Computed values

ZnBi2TiO6 [Amm2] / DFT-PBE / energy relative to the P4mm phase -10.67 meV/atom
ordered Hf0.25Ti0.75O2 [C222], biaxially strained by -3% in the (001) plane / DFT-PBEsol / E_strained − E_unstrained 14.63 meV/atom / average in-plane stress (tensile positive) -6.401 GPa
Pd3NiSi8 [Pmmm] / MACE-MPA-0 (machine-learned potential) (remark: without LO-TO splitting) / highest Γ-point phonon frequency 311 cm^-1
InBN2 [P3m1] / DFT-PBE (remark: doubtful: the cell is unstable against strain in DFT) / elastic stiffness constant C11 -332.4 GPa / elastic stiffness constant C12 659.5 GPa / elastic stiffness constant C13 99.27 GPa / elastic stiffness constant C33 521.1 GPa / elastic stiffness constant C44 22.85 GPa
BaPbSn2O6 [Amm2], biaxially strained by -0.5% in the (001) plane / DFT (r2SCAN) (remark: doubtful) / reciprocal of the direction-averaged inverse hole effective mass 1.417 m_e
cubic indium nitride / PET-OMat-S (machine-learned potential) / volume per atom 16.1 A^3/atom; vs expt.: InN (P63mc): volume = 15.39 Å³/atom (diffraction)
CsSnI2Br perovskite [P4/mmm], ε_[100] = +1.5%, uniaxial / PET-MAD-S 1.6 (machine-learned potential) / E_strained − E_unstrained 1.158 meV/atom / uniaxial normal stress (compression negative) 0.530 GPa
ordered W0.75Mo0.25O3 [Amm2], ε_[100] = -2%, uniaxial / PET-MAD-S 1.6 (machine-learned potential) / volume per atom 13.9 A^3/atom